Calculated properties

ZrSnGe2O8 (P-1) by rigid-ion Morse (force field) → bulk modulus K 273 GPa
rhombohedral In2AlBO6 (R32) by MACE-MPA-0 (machine-learned potential) → bulk modulus K 139 GPa
monoclinic Pb7S6Se (C2/m) by PET-OMAD-S (machine-learned potential) → bulk modulus K 53 GPa
trigonal Ga6PN5 (P31m) by PBEsol → bulk modulus K 161 GPa
rock-salt SnSe (Fm-3m) by PET-OMAD-S (machine-learned potential) → bulk modulus K 57 GPa; vs lab value: SnSe (alpha-SnSe, GeS type, orthorhombic Pnma): bulk modulus = 31.1 GPa (synchrotron powder XRD in DAC)
rhombohedral ordered In0.4Al0.6P0.6As0.4 (R3m) by PET-MAD-S 1.6 (machine-learned potential) → bulk modulus K 68 GPa
fcc La by PET-OMat-S (machine-learned potential) → bulk modulus K 21 GPa; vs lab value: bulk modulus = 23.1 GPa (fcc)
CdZnCl4 (P2/m) by PET-OMat-S+D3(BJ) (machine-learned potential) → bulk modulus K 22 GPa
B4P3N (P-43m) by PBEsol → bulk modulus K 196 GPa
monoclinic Ga4Al2Sb2PN3 (Pm) by PET-MAD-S 1.6 (machine-learned potential) → bulk modulus K 78 GPa
cubic Sr4Al6O13 (I-43m) by SevenNet-l3i5 (machine-learned potential) → bulk modulus K 85 GPa
Si by PET-OMat-S (machine-learned potential) → bulk modulus K 87 GPa; vs lab value: bulk modulus = 100 GPa (single crystal, 298 K, from single-crystal elastic constants)